Relaxed structures from a DFT study of interstitial F in LiNbO3 (R3c)

They can include metastable forms and reference structures, such as a clean host or a free molecule. Learned potentials proposed many of the starting structures, and made any amorphous part.

A periodic cell (FLi38Nb38O114, charge +6, atomic moments summing to 0.8 μB), relaxed in r2SCAN with forces of up to 0.11 eV/Å left:
191
Lattice="7.7065 10.3818 4.6279 12.8441 -1.4831 -4.6279 -5.1376 11.8649 -4.6279" pbc="T T T"
F 6.524 10.944 -8.474
O 8.287 8.995 -7.689
O 8.674 11.705 -7.551
Li 4.988 8.644 -6.999
Li 10.264 8.884 -6.955
Li 7.672 13.334 -6.99
O 5.212 10.67 -6.602
Nb 2.189 10.391 -6.424
Nb 10.269 5.936 -6.203
Nb 7.748 10.376 -6.21
Nb 10.258 14.842 -6.243
O 4.333 10.369 -5.64
O 4.465 7.528 -5.413
O 9.592 7.49 -5.35
O -0.869 10.179 -5.375
O 6.813 14.638 -5.366
O 12.101 3.012 -5.316
O 9.263 4.572 -5.346
O 11.955 5.741 -5.347
O 6.8 5.763 -5.341
O 1.598 9.002 -5.332
O 6.722 9.001 -5.341
O 11.832 9.028 -5.32
O 9.338 10.196 -5.301
O 1.858 11.887 -5.331
O 7.049 11.93 -5.348
O 12.151 11.921 -5.335
O 4.135 13.455 -5.347
O 9.309 13.486 -5.333
O 11.955 14.662 -5.347
O 9.606 16.384 -5.329
O 11.87 17.935 -5.302
Li 7.745 7.41 -4.677
Li 10.274 11.856 -4.696
Li 10.259 2.999 -4.618
Li 2.567 7.441 -4.629
Li 12.855 7.408 -4.632
Li -0.047 11.884 -4.567
Li 7.701 16.306 -4.622
Li 12.829 16.323 -4.618
Li 5.209 12 -4.488
Nb 12.874 13.398 -4.014
Nb 9.926 0.118 -3.945
Nb 7.683 4.381 -3.938
Nb 12.849 4.471 -3.892
Nb 5.205 8.791 -3.893
Nb -0.02 8.913 -3.9
Nb 10.285 8.853 -3.875
Nb 2.559 13.33 -3.897
Nb -2.569 13.359 -3.884
Nb 7.706 13.394 -3.947
Nb 10.208 17.798 -3.898
Nb 15.429 17.76 -3.94
O 8.308 -0.06 -3.094
O 10.901 1.492 -3.064
O 6.012 4.256 -3.05
O 3.278 5.989 -3.065
O 1.021 7.558 -3.053
O 3.484 8.725 -3.097
O 5.792 10.429 -3.119
O 16.052 10.476 -3.068
O 3.587 11.962 -3.053
O -1.88 14.929 -3.062
O 13.724 17.584 -3.055
O 5.769 1.539 -3.044
O 3.512 3.089 -3.019
O 8.683 3.067 -3.039
O 13.852 3.094 -3.041
O 11.173 4.233 -3.035
O 8.417 5.957 -3.046
O 13.539 5.994 -3.029
O 6.117 7.456 -3.012
O 11.271 7.495 -3.02
O -1.684 8.708 -3.025
O 8.58 8.694 -3.026
O 13.756 8.687 -3.039
O 0.669 10.441 -3.025
O 10.935 10.428 -3.035
O -1.573 11.989 -3.016
O 8.707 11.997 -3.039
O 13.795 11.99 -3.025
O 0.89 13.16 -3.021
O 6.059 13.157 -3.032
O 11.165 13.208 -3.032
O 16.309 13.166 -3.036
O 3.236 14.871 -3.02
O 8.394 14.905 -3.038
O 13.52 14.886 -3.03
O 6.125 16.407 -3.013
O 16.404 16.439 -3.02
O 0.982 16.462 -3.015
O 11.263 16.484 -3.029
O 3.45 17.601 -3.021
O 8.562 17.625 -3.019
O 10.9 19.401 -3.048
Li 7.675 10.396 -2.645
Li 12.799 10.322 -2.369
Li 2.567 10.365 -2.371
Li -0.005 14.837 -2.373
Li 10.267 14.93 -2.394
Li 10.33 5.866 -2.308
Li 15.405 5.968 -2.309
Li -0.022 6.114 -2.32
Li 5.136 14.796 -2.294
Li 15.444 14.829 -2.308
Li 7.559 19.174 -2.309
Li 7.613 1.557 -2.215
Li 5.115 5.907 -2.231
Nb 0.077 3.282 -1.811
Nb 10.296 11.996 -1.752
Nb 7.787 7.239 -1.669
Nb 15.285 11.855 -1.701
Nb 10.26 2.947 -1.6
Nb 5.119 2.983 -1.572
Nb 2.552 7.402 -1.626
Nb 12.834 7.393 -1.588
Nb 17.963 7.367 -1.562
Nb 5.132 11.831 -1.614
Nb -0.019 11.858 -1.589
Nb 2.578 16.325 -1.619
Nb 7.695 16.301 -1.571
Nb 12.89 16.337 -1.641
Nb 5.153 20.733 -1.61
O 1.554 6.042 -0.75
O 4.234 7.187 -0.758
O 12.17 8.967 -0.767
O 6.844 11.606 -0.756
O 11.948 11.713 -0.763
O 17.124 11.661 -0.777
O 11.861 14.928 -0.754
O 1.683 20.536 -0.759
O 1.962 0.03 -0.705
O 4.116 1.625 -0.719
O 1.515 2.705 -0.716
O 6.801 2.758 -0.721
O 4.454 4.521 -0.692
O 9.582 4.497 -0.728
O 6.729 6.024 -0.707
O 11.846 6.038 -0.708
O 9.386 7.234 -0.706
O 14.537 7.213 -0.748
O 1.92 8.943 -0.716
O 6.917 8.862 -0.746
O 17.328 8.982 -0.676
O 4.177 10.478 -0.72
O 9.363 10.455 -0.731
O 14.415 10.501 -0.729
O 1.686 11.677 -0.729
O 9.545 13.339 -0.658
O 4.493 13.368 -0.714
O 14.733 13.404 -0.735
O 1.58 14.939 -0.709
O 6.709 14.937 -0.704
O 4.24 16.113 -0.706
O 9.394 16.11 -0.74
O 1.879 17.84 -0.708
O 7.026 17.849 -0.715
O 4.146 19.4 -0.697
Li 7.63 13.309 -0.267
Li 15.366 8.856 -0.182
Li 4.998 8.792 -0.094
Li 2.604 13.327 -0.069
Li 2.746 22.026 -0.119
Li 7.688 4.404 0.035
Li 2.56 4.45 0.034
Li 10.395 8.786 0.028
Li 12.875 13.353 0.016
Li 5.149 17.791 0.032
Nb 7.847 10.116 0.308
Nb 12.718 10.492 0.62
Nb 10.423 14.861 0.612
Nb 10.271 5.874 0.726
Nb 5.131 5.956 0.731
Nb 2.54 10.393 0.671
Nb 5.12 14.857 0.708
O 3.474 5.807 1.618
O 10.919 7.458 1.574
O 5.81 7.575 1.552
O 8.68 8.996 1.571
O 13.643 8.953 1.552
O 3.696 9.143 1.589
O 11.119 10.203 1.562
O 6.147 13.458 1.629
O 8.614 14.778 1.587
O 5.815 16.369 1.603
O 8.323 11.762 1.723
O 6.326 10.61 1.866
Li 4.976 12.004 2.203
Li 7.684 7.417 2.31
Li 10.312 11.824 2.453
O 7.339 11.264 2.699

A periodic cell (FLi16Nb16O48, charge +6, atomic moments summing to 0.8 μB), relaxed in r2SCAN with forces of up to 0.43 eV/Å left:
81
Lattice="-5.1376 -8.8986 0 -10.2753 0 0 -5.1376 -2.9662 -9.2559" pbc="T T T"
Li -7.715 -7.286 -9.249
Nb -18.224 -10.115 -8.717
Nb -13.052 -10.384 -8.572
Nb -15.457 -5.941 -8.576
Nb -10.291 -5.935 -8.519
Li -12.97 -4.552 -8.02
O -9.526 -10.484 -7.759
O -9.283 -7.273 -7.654
O -14.691 -10.549 -7.618
O -17.338 -8.871 -7.634
O -12.169 -8.891 -7.612
O -11.966 -6.125 -7.63
O -6.8 -6.127 -7.59
O -14.802 -4.378 -7.598
O -9.705 -4.324 -7.601
O -6.861 -2.82 -7.59
O -14.456 -7.173 -7.491
Li -15.514 -8.814 -6.984
Li -10.248 -8.88 -6.875
Li -7.743 -4.545 -6.927
O -12.466 -2.795 -6.948
Nb -5.374 -2.92 -6.391
Nb -12.776 -7.6 -6.315
Nb -7.757 -7.42 -6.207
Nb -10.132 -2.991 -6.188
O -13.31 -2.964 -5.946
Li -15.553 -5.961 -5.765
O -16.337 -7.674 -5.371
O -6.161 -4.291 -5.373
O -16.137 -10.387 -5.262
O -10.87 -10.341 -5.285
O -13.83 -8.785 -5.317
O -8.741 -8.769 -5.318
O -11.174 -7.56 -5.307
O -8.352 -5.842 -5.315
O -11.169 -4.384 -5.253
O -8.571 -3.086 -5.258
O -13.566 -5.958 -4.994
Li -10.161 -5.993 -4.604
Li -12.767 -10.336 -4.522
Li -7.748 -10.19 -4.462
O -14.65 -6.122 -4.052
Nb -15.5 -9.032 -4.032
Nb -10.269 -8.847 -3.89
Nb -7.673 -4.46 -3.864
Nb -12.528 -4.341 -3.932
F -4.142 -3.759 -3.642
O -14.542 -7.261 -3.152
O -11.941 -9.083 -3.003
O -6.775 -8.982 -2.973
O -9.663 -7.28 -2.967
O -6.684 -5.839 -2.964
O -9.335 -4.622 -2.983
O -7.021 -2.902 -2.988
O -12.052 -2.79 -3.002
O -4.072 -1.219 -2.965
O -11.916 -5.698 -2.864
O -9.289 -1.256 -2.943
Li -12.711 -7.414 -2.366
Li -7.791 -7.441 -2.417
Li -10.187 -2.935 -2.254
Li -5.126 -2.783 -2.327
Nb -5.345 -5.973 -1.552
Nb -7.695 -1.473 -1.631
Nb -2.536 -1.457 -1.557
Nb -10.275 -5.911 -1.535
O -13.774 -5.985 -0.811
O -8.395 -8.763 -0.683
O -5.809 -4.376 -0.72
O -10.962 -4.331 -0.699
O -3.573 -2.777 -0.694
O -11.281 -7.252 -0.631
O -6.137 -7.309 -0.621
O -8.594 -6.037 -0.608
O -8.674 -2.773 -0.618
O -6.061 -1.664 -0.647
O -11.17 -1.594 -0.645
O -13.421 -8.862 -0.543
Li -10.297 -8.905 -0.339
Li -7.703 -4.369 -0.023
Li -10.233 -0.025 -0.025

A periodic cell (FLi16Nb16O48, charge -2, atomic moments summing to 0.9 μB), relaxed in r2SCAN with forces of up to 0.21 eV/Å left:
81
Lattice="-5.1376 -8.8986 0 -10.2753 0 0 -5.1376 -2.9662 -9.2559" pbc="T T T"
Li -10.256 -11.844 -9.238
Li -7.693 -7.383 -9.15
Nb -12.836 -10.414 -8.584
Nb -10.274 -5.954 -8.593
Nb -17.997 -10.34 -8.489
Nb -15.399 -5.943 -8.536
O -9.441 -10.588 -7.685
O -14.408 -7.302 -7.652
O -6.787 -6.183 -7.678
O -14.716 -4.407 -7.65
O -9.7 -4.301 -7.74
O -6.741 -2.887 -7.655
O -14.541 -10.495 -7.649
O -12.167 -8.866 -7.6
O -17.378 -8.825 -7.562
O -9.29 -7.258 -7.618
O -11.958 -6.091 -7.634
O -11.924 -2.83 -7.622
Li -7.776 -4.506 -7.231
Li -10.229 -8.918 -6.928
Li -15.463 -8.839 -6.911
Li -12.826 -4.45 -6.894
Nb -12.783 -7.422 -6.263
Nb -10.233 -2.924 -6.286
Nb -5.155 -2.984 -6.224
Nb -7.775 -7.342 -6.095
O -8.421 -5.523 -5.762
O -16.142 -10.287 -5.361
O -8.808 -8.868 -5.442
O -16.277 -7.567 -5.412
O -11.026 -10.382 -5.344
O -13.829 -8.721 -5.284
O -11.137 -7.56 -5.288
O -13.513 -5.869 -5.325
O -6.06 -4.373 -5.303
O -11.27 -4.266 -5.331
O -13.753 -3.134 -5.334
O -8.636 -3.047 -5.305
Li -7.729 -10.386 -4.682
Li -10.287 -5.834 -4.7
Li -15.347 -5.957 -4.587
Li -7.714 -1.49 -4.573
F -8.086 -6.979 -4.096
Nb -15.423 -8.927 -3.978
Nb -12.812 -4.476 -3.952
Nb -7.719 -4.54 -4.006
Nb -10.292 -8.951 -3.909
O -12.03 -9.163 -3.101
O -9.4 -4.787 -3.093
O -7.143 -2.949 -3.091
O -4.154 -1.43 -3.057
O -6.83 -9.078 -3.013
O -14.793 -7.353 -2.994
O -11.852 -5.844 -3.019
O -4.184 -4.592 -2.974
O -12.138 -2.936 -2.992
O -9.359 -1.379 -3.016
O -6.601 -5.622 -2.929
O -9.811 -7.61 -2.717
Li -12.864 -7.478 -2.299
Li -7.694 -7.422 -2.308
Li -10.254 -3.035 -2.325
Li -5.213 -3.001 -2.34
Nb -2.522 -1.492 -1.657
Nb -10.309 -5.948 -1.573
Nb -5.079 -5.921 -1.612
Nb -7.752 -1.499 -1.63
O -6.063 -1.676 -0.784
O -13.539 -8.852 -0.737
O -8.375 -8.855 -0.69
O -6.131 -7.242 -0.663
O -13.698 -6.082 -0.676
O -8.613 -6.096 -0.714
O -10.978 -4.392 -0.716
O -5.822 -4.371 -0.673
O -8.716 -2.895 -0.745
O -11.164 -1.661 -0.687
O -11.307 -7.274 -0.618
O -3.549 -2.792 -0.65
Li -7.696 -4.466 -0.005
Li -5.143 -0.032 -0.039

A periodic cell (FLi16Nb16O48, charge +7), relaxed in HSE06 with forces of up to 0.26 eV/Å left:
81
Lattice="-5.1376 -8.8986 0 -10.2753 0 0 -5.1376 -2.9662 -9.2559" pbc="T T T"
Nb -15.085 -5.836 -8.713
Nb -12.825 -10.36 -8.605
Nb -17.898 -10.18 -8.587
Nb -10.23 -5.912 -8.472
Li -7.691 -4.251 -8.047
O -14.627 -4.328 -7.759
O -9.263 -10.45 -7.586
O -12.247 -8.908 -7.566
O -17.254 -8.75 -7.573
O -14.424 -7.181 -7.627
O -11.862 -6.202 -7.629
O -9.595 -4.424 -7.56
O -11.913 -2.79 -7.595
O -6.634 -2.728 -7.611
O -14.371 -10.694 -7.533
O -9.149 -7.208 -7.547
Li -15.257 -8.882 -7.078
Li -10.361 -8.808 -6.996
Li -12.858 -4.528 -6.878
O -6.489 -5.555 -6.808
Nb -10.535 -2.944 -6.361
Nb -4.938 -2.791 -6.427
Nb -7.848 -7.542 -6.166
Nb -12.834 -7.395 -6.213
Li -12.668 -10.202 -5.97
O -6.225 -4.728 -5.851
O -13.928 -8.698 -5.399
O -10.88 -10.461 -5.304
O -16.038 -10.364 -5.315
O -11.227 -7.752 -5.295
O -13.432 -5.896 -5.3
O -11.252 -4.291 -5.294
O -13.816 -3.266 -5.307
O -8.687 -8.811 -5.241
O -16.4 -7.546 -5.208
O -8.454 -5.982 -5.154
O -8.617 -3.04 -4.961
Li -10.416 -6.032 -4.62
Li -15.197 -6.012 -4.499
Li -12.833 -1.604 -4.54
O -8.37 -1.958 -4.24
Nb -15.531 -8.731 -4.079
Nb -10.317 -8.966 -3.86
Nb -12.825 -4.505 -3.888
Nb -7.781 -4.814 -3.848
O -9.194 -1.728 -3.245
O -14.721 -7.494 -2.984
O -9.696 -7.477 -2.959
O -6.665 -5.919 -2.969
O -11.786 -5.773 -2.951
O -4.199 -4.793 -3.015
F -6.825 -3.22 -2.967
O -12.233 -2.989 -2.958
O -4.13 -1.353 -2.968
O -11.968 -9.196 -2.938
O -6.654 -9.246 -2.941
O -9.282 -4.732 -2.881
Li -12.846 -7.412 -2.462
Li -10.384 -3.196 -2.366
Li -7.722 -7.568 -2.267
Li -5.001 -3.089 -2.326
Nb -2.587 -1.535 -1.629
Nb -10.285 -5.984 -1.528
Nb -5.114 -5.964 -1.539
Nb -7.536 -1.332 -1.477
O -8.633 -2.818 -0.8
O -6.093 -7.286 -0.68
O -13.68 -6.161 -0.674
O -8.608 -6.198 -0.685
O -13.471 -8.866 -0.638
O -8.286 -8.934 -0.633
O -11.226 -7.322 -0.571
O -10.863 -4.457 -0.645
O -5.693 -4.473 -0.644
O -3.588 -2.811 -0.646
O -6.004 -1.656 -0.584
O -11.331 -1.829 -0.473
Li -12.811 -4.411 -0.448
Li -15.454 -8.923 -0.111
Li -7.585 -4.52 -0.026
Li -5.017 -0.007 -0.024

A periodic cell (FLi16Nb16O48, charge +6, net moment 1 μB), relaxed in HSE06 with forces of up to 0.30 eV/Å left:
81
Lattice="-5.1376 -8.8986 0 -10.2753 0 0 -5.1376 -2.9662 -9.2559" pbc="T T T"
Nb -15.085 -5.839 -8.72
Nb -12.828 -10.357 -8.584
Nb -17.875 -10.232 -8.58
Nb -10.23 -5.915 -8.49
Li -7.688 -4.264 -8.039
O -14.627 -4.332 -7.758
O -9.268 -10.469 -7.602
O -12.232 -8.903 -7.566
O -17.269 -8.774 -7.588
O -14.427 -7.182 -7.631
O -9.123 -7.18 -7.555
O -11.867 -6.189 -7.642
O -9.6 -4.413 -7.602
O -11.869 -2.787 -7.6
O -6.635 -2.742 -7.619
O -14.358 -10.67 -7.509
Li -15.277 -8.869 -7.032
Li -10.339 -8.797 -6.996
Li -12.834 -4.497 -6.897
O -6.487 -5.561 -6.805
Nb -4.948 -2.791 -6.424
Nb -10.47 -2.951 -6.308
Nb -7.806 -7.546 -6.15
Nb -12.834 -7.369 -6.218
Li -12.724 -10.172 -5.886
O -6.21 -4.737 -5.85
O -13.939 -8.633 -5.414
O -16.061 -10.369 -5.33
O -10.873 -10.445 -5.317
O -8.688 -8.815 -5.255
O -11.218 -7.733 -5.301
O -13.439 -5.874 -5.304
O -11.253 -4.303 -5.299
O -13.819 -3.256 -5.307
O -16.398 -7.615 -5.207
O -8.452 -5.993 -5.142
O -8.675 -3.139 -4.96
Li -10.414 -6.035 -4.614
Li -15.226 -6.051 -4.495
Li -12.838 -1.596 -4.548
O -8.329 -1.957 -4.292
Nb -15.472 -8.805 -4.022
Nb -10.309 -8.946 -3.863
Nb -7.816 -4.776 -3.86
Nb -12.832 -4.5 -3.881
O -9.192 -1.608 -3.229
O -11.947 -9.152 -2.952
O -14.724 -7.492 -2.977
O -9.676 -7.463 -2.964
O -6.649 -5.876 -2.982
O -11.791 -5.774 -2.952
O -4.189 -4.782 -3
O -12.222 -2.978 -2.973
O -4.127 -1.347 -2.974
O -6.655 -9.236 -2.931
O -9.303 -4.733 -2.861
F -6.817 -3.236 -2.918
Li -12.845 -7.403 -2.424
Li -10.331 -3.112 -2.421
Li -7.699 -7.536 -2.278
Li -5.01 -3.078 -2.31
Nb -2.595 -1.53 -1.626
Nb -7.569 -1.369 -1.57
Nb -10.294 -5.97 -1.516
Nb -5.119 -5.97 -1.545
O -8.636 -2.851 -0.789
O -13.472 -8.917 -0.67
O -6.111 -7.293 -0.691
O -13.693 -6.202 -0.68
O -8.62 -6.193 -0.669
O -3.586 -2.821 -0.665
O -8.299 -8.939 -0.626
O -11.233 -7.336 -0.595
O -10.89 -4.462 -0.622
O -5.686 -4.491 -0.619
O -6.039 -1.709 -0.642
O -11.329 -1.82 -0.48
Li -12.845 -4.446 -0.393
Li -15.451 -8.921 -0.111
Li -7.588 -4.513 -0.024
Li -5.057 -0.043 -0.021

A periodic cell (FLi16Nb16O48, charge +5), relaxed in HSE06 with forces of up to 0.27 eV/Å left:
81
Lattice="-5.1376 -8.8986 0 -10.2753 0 0 -5.1376 -2.9662 -9.2559" pbc="T T T"
Li -12.698 -7.438 -9.236
Li -10.07 -2.974 -9.212
Nb -17.829 -10.663 -8.877
Nb -15.218 -5.877 -8.56
Nb -12.807 -10.335 -8.53
Nb -10.201 -6.004 -8.489
O -11.866 -6.123 -7.686
O -9.62 -4.425 -7.687
O -11.803 -2.838 -7.666
O -14.393 -10.645 -7.629
O -12.216 -8.788 -7.649
O -14.425 -7.224 -7.555
O -14.768 -4.359 -7.638
O -6.51 -2.665 -7.621
O -17.369 -8.972 -7.516
O -9.273 -7.289 -7.494
O -6.74 -6.03 -7.549
O -9.025 -10.146 -7.342
Li -7.708 -4.211 -7.102
Li -10.434 -8.821 -6.956
Li -15.307 -9.015 -6.869
Li -12.819 -4.437 -6.894
O -8.041 -9.486 -6.562
Nb -7.602 -7.121 -6.399
Nb -12.88 -7.418 -6.215
Nb -10.251 -3.028 -6.211
Nb -5.193 -2.997 -6.092
O -8.59 -3.271 -5.373
O -13.774 -3.229 -5.366
O -15.937 -10.369 -5.321
O -13.833 -8.7 -5.316
O -16.473 -7.714 -5.288
O -11.16 -7.713 -5.286
O -13.425 -5.9 -5.296
O -11.269 -4.264 -5.286
O -6.134 -4.328 -5.261
O -10.933 -10.371 -5.197
O -8.403 -5.965 -5.219
Li -12.94 -10.43 -4.92
Li -12.658 -1.743 -4.814
Li -10.352 -5.961 -4.613
Li -15.355 -5.929 -4.539
F -8.759 -9.526 -4.117
Nb -15.529 -8.841 -3.924
Nb -7.729 -4.523 -3.905
Nb -12.881 -4.446 -3.902
Nb -10.537 -8.832 -3.791
O -14.812 -7.355 -3.055
O -9.745 -7.37 -2.972
O -6.737 -5.75 -2.97
O -4.224 -4.714 -3.026
O -9.367 -4.628 -2.956
O -7.101 -2.934 -3.005
O -12.377 -2.826 -3.037
O -9.319 -1.383 -2.985
O -6.676 -9.119 -2.857
O -12.16 -8.975 -2.94
O -11.846 -5.664 -2.936
Li -12.948 -7.232 -2.553
Li -10.469 -2.96 -2.457
Li -7.737 -7.468 -2.291
Li -5.24 -3.211 -2.329
O -4.896 -1.335 -2.18
Nb -7.865 -1.582 -1.85
Nb -5.118 -5.968 -1.565
Nb -10.186 -5.826 -1.598
Nb -2.567 -1.54 -1.497
O -5.817 -1.504 -1.082
O -6.1 -7.24 -0.674
O -13.732 -6.242 -0.735
O -8.605 -6.146 -0.688
O -5.693 -4.381 -0.705
O -11.209 -1.786 -0.671
O -13.575 -8.987 -0.608
O -8.231 -8.865 -0.639
O -11.217 -7.272 -0.639
O -10.893 -4.445 -0.592
O -3.48 -2.873 -0.582
O -8.62 -2.815 -0.619
Li -12.818 -4.541 -0.397
Li -0.176 -0.071 -0.117

A periodic cell (FLi16Nb16O48, charge +4, net moment 1 μB), relaxed in HSE06 with forces of up to 0.24 eV/Å left:
81
Lattice="-5.1376 -8.8986 0 -10.2753 0 0 -5.1376 -2.9662 -9.2559" pbc="T T T"
Li -12.789 -7.444 -9.228
Li -10.169 -3.02 -9.25
Nb -17.684 -10.328 -8.697
Nb -15.331 -5.998 -8.636
Nb -12.871 -10.397 -8.494
Nb -10.301 -5.857 -8.547
Li -10.443 -8.608 -8.246
O -17.333 -8.827 -7.676
O -12.265 -8.821 -7.679
O -9.195 -7.169 -7.726
O -9.66 -4.358 -7.655
O -14.477 -10.611 -7.608
O -14.452 -7.202 -7.597
O -11.875 -6.183 -7.606
O -6.757 -5.971 -7.599
O -14.771 -4.374 -7.629
O -11.866 -2.777 -7.608
O -6.646 -2.733 -7.533
O -9.254 -10.386 -7.271
Li -7.825 -4.303 -6.992
Li -15.391 -8.923 -6.864
Li -12.79 -4.487 -6.923
O -9.579 -9.338 -6.562
Nb -7.568 -7.163 -6.423
Nb -12.809 -7.462 -6.175
Nb -5.182 -3.301 -6.223
Nb -10.314 -2.995 -6.186
O -8.754 -9.042 -5.565
O -16.41 -7.674 -5.353
O -16.038 -10.365 -5.295
O -13.865 -8.74 -5.328
O -8.411 -6.001 -5.282
O -13.449 -5.93 -5.312
O -6.168 -4.471 -5.267
O -11.324 -4.289 -5.312
O -8.653 -3.272 -5.319
O -13.881 -3.214 -5.274
O -11.199 -7.724 -5.238
F -5.944 -1.653 -5.123
Li -10.314 -5.96 -4.715
Li -15.356 -6.065 -4.593
Li -12.808 -1.657 -4.564
Li -7.853 -1.555 -4.618
Nb -15.464 -8.924 -3.909
Nb -12.857 -4.498 -3.868
Nb -7.727 -4.462 -3.856
Nb -10.385 -8.843 -3.758
O -4.16 -1.273 -3.054
O -6.811 -9.128 -3.034
O -14.824 -7.378 -3.04
O -9.635 -7.386 -2.968
O -4.228 -4.704 -2.986
O -9.415 -4.647 -2.979
O -7.127 -2.969 -2.983
O -12.249 -2.942 -3.024
O -9.276 -1.291 -2.976
O -11.976 -9.073 -2.892
O -11.87 -5.787 -2.949
O -6.779 -5.788 -2.94
Li -12.933 -7.368 -2.421
Li -10.346 -2.882 -2.428
Li -7.716 -7.464 -2.276
Li -5.131 -2.961 -2.341
Nb -5.176 -5.967 -1.643
Nb -10.201 -5.82 -1.635
Nb -2.579 -1.483 -1.595
Nb -7.763 -1.439 -1.535
O -3.628 -2.764 -0.752
O -8.299 -8.844 -0.676
O -11.198 -7.295 -0.701
O -8.674 -6.14 -0.674
O -8.723 -2.837 -0.658
O -11.218 -1.723 -0.727
O -6.114 -1.707 -0.695
O -13.528 -8.892 -0.562
O -6.123 -7.226 -0.613
O -13.84 -6.24 -0.617
O -5.736 -4.492 -0.608
O -10.966 -4.426 -0.623
Li -5.233 -8.941 -0.16
Li -2.718 -4.446 -0.167

A periodic cell (FLi16Nb16O48, charge +3), relaxed in HSE06 with forces of up to 0.27 eV/Å left:
81
Lattice="-5.1376 -8.8986 0 -10.2753 0 0 -5.1376 -2.9662 -9.2559" pbc="T T T"
Nb -10.312 -6.029 -8.575
Nb -17.96 -10.362 -8.486
Nb -12.877 -10.406 -8.489
Nb -15.404 -5.916 -8.519
O -14.367 -7.237 -7.674
O -14.786 -4.397 -7.665
O -14.485 -10.595 -7.562
O -9.321 -10.596 -7.622
O -17.299 -8.872 -7.593
O -12.196 -8.865 -7.609
O -9.255 -7.277 -7.639
O -11.867 -6.162 -7.625
O -6.746 -6.172 -7.631
O -9.549 -4.465 -7.618
O -11.787 -2.774 -7.605
O -6.702 -2.796 -7.648
Li -15.379 -8.841 -7.166
Li -12.866 -4.42 -7.033
Li -10.261 -8.961 -6.91
Li -7.586 -4.489 -6.927
Nb -7.802 -7.399 -6.261
Nb -10.2 -3.241 -6.332
Nb -12.846 -7.556 -6.244
Nb -5.152 -2.956 -6.221
O -11.309 -4.413 -5.435
O -13.796 -3.261 -5.373
O -10.878 -10.34 -5.309
O -13.908 -8.79 -5.337
O -8.725 -8.72 -5.334
O -16.345 -7.663 -5.296
O -11.257 -7.65 -5.291
O -13.58 -5.977 -5.336
O -8.31 -5.914 -5.313
O -6.184 -4.261 -5.347
O -8.669 -3.179 -5.279
O -11.076 -1.706 -4.929
Li -5.27 -5.861 -4.699
Li -2.839 -1.541 -4.702
Li -10.244 -5.964 -4.563
Li -7.681 -1.492 -4.627
Nb -12.944 -4.702 -4.073
Nb -10.265 -8.883 -3.868
Nb -15.512 -8.666 -3.943
Nb -7.673 -4.405 -3.863
O -10.952 -2.518 -3.768
O -12.202 -2.83 -3.258
O -11.876 -9.117 -2.963
O -9.631 -7.364 -3.007
O -14.727 -7.32 -2.984
O -11.825 -5.742 -3.034
O -6.637 -5.725 -3.019
O -9.287 -4.699 -2.982
O -4.149 -4.615 -2.994
O -7.073 -2.882 -2.976
O -4.074 -1.293 -3.022
F -9.142 -1.155 -2.989
O -6.705 -9.021 -2.909
Li -5.059 -2.96 -2.392
Li -7.707 -7.312 -2.28
Li -12.789 -7.421 -2.228
Li -10.049 -3.043 -2.088
Nb -10.259 -5.93 -1.573
Nb -5.12 -5.941 -1.547
Nb -7.576 -1.44 -1.5
Nb -2.584 -1.421 -1.534
O -13.439 -8.843 -0.673
O -11.286 -7.219 -0.694
O -6.132 -7.203 -0.673
O -8.638 -6.172 -0.665
O -13.775 -6.126 -0.658
O -10.868 -4.385 -0.724
O -5.773 -4.363 -0.693
O -3.529 -2.8 -0.744
O -8.666 -2.748 -0.718
O -11.194 -1.723 -0.744
O -8.36 -8.845 -0.635
O -5.985 -1.635 -0.605
Li -12.783 -4.429 -0.082
Li -15.386 -8.898 -0.005
Li -10.286 -8.816 -0.001
Li -7.758 -4.449 -0.044

A periodic cell (FLi16Nb16O48, charge +2, net moment 1 μB), relaxed in HSE06 with forces of up to 0.19 eV/Å left:
81
Lattice="-5.1376 -8.8986 0 -10.2753 0 0 -5.1376 -2.9662 -9.2559" pbc="T T T"
Li -12.877 -7.43 -9.223
Nb -17.89 -10.589 -8.898
Nb -12.852 -10.38 -8.521
Nb -15.457 -5.971 -8.516
Nb -10.3 -5.939 -8.506
O -16.607 -9.06 -8.031
F -9.439 -10.65 -7.722
O -11.895 -2.789 -7.703
O -14.473 -10.645 -7.64
O -12.242 -8.868 -7.639
O -14.411 -7.235 -7.647
O -9.292 -7.226 -7.601
O -6.825 -6.268 -7.624
O -11.942 -6.146 -7.637
O -14.864 -4.431 -7.645
O -9.679 -4.406 -7.642
O -6.716 -2.813 -7.642
O -17.718 -9.069 -7.378
Li -7.767 -4.415 -7.024
Li -10.314 -8.9 -6.912
Li -12.888 -4.444 -6.938
Li -15.136 -8.909 -6.781
Nb -12.853 -7.375 -6.205
Nb -10.284 -2.957 -6.192
Nb -5.232 -3.044 -6.177
Nb -7.806 -7.286 -6.085
O -10.918 -10.359 -5.375
O -16.064 -10.308 -5.362
O -13.831 -3.186 -5.362
O -13.88 -8.689 -5.322
O -8.772 -8.696 -5.31
O -16.434 -7.605 -5.298
O -11.251 -7.626 -5.309
O -13.519 -5.879 -5.328
O -6.2 -4.328 -5.287
O -11.329 -4.249 -5.35
O -8.676 -3.158 -5.287
O -8.48 -5.807 -5.248
Li -7.74 -10.366 -4.668
Li -12.869 -10.326 -4.676
Li -5.141 -5.964 -4.576
Li -10.407 -5.916 -4.626
Nb -15.448 -8.905 -3.879
Nb -10.299 -8.912 -3.894
Nb -7.747 -4.461 -3.857
Nb -12.892 -4.418 -3.912
O -11.963 -9.164 -3.061
O -11.863 -5.742 -3.073
O -6.808 -9.121 -3.009
O -14.81 -7.371 -3.008
O -9.665 -7.378 -3.039
O -6.76 -5.745 -2.97
O -4.232 -4.682 -2.999
O -9.386 -4.646 -2.958
O -12.253 -2.915 -3.026
O -7.072 -2.934 -2.99
O -9.325 -1.325 -3.017
O -4.174 -1.324 -3.012
Li -12.826 -7.427 -2.667
Li -7.729 -7.445 -2.287
Li -5.117 -2.988 -2.287
Li -10.352 -2.941 -2.307
Nb -10.282 -5.915 -1.652
Nb -5.144 -5.935 -1.553
Nb -7.717 -1.6 -1.648
Nb -2.61 -1.482 -1.599
O -11.344 -7.419 -0.935
O -13.605 -8.913 -0.715
O -8.339 -8.858 -0.708
O -6.161 -7.245 -0.696
O -8.72 -6.179 -0.687
O -10.976 -4.468 -0.711
O -5.791 -4.423 -0.684
O -8.762 -2.818 -0.714
O -3.652 -2.775 -0.712
O -11.273 -1.768 -0.688
O -6.147 -1.697 -0.681
O -13.79 -6.118 -0.612
Li -2.648 -4.336 -0.126
Li -5.059 -0.075 -0.016
Li -0.128 -0.087 -0.013
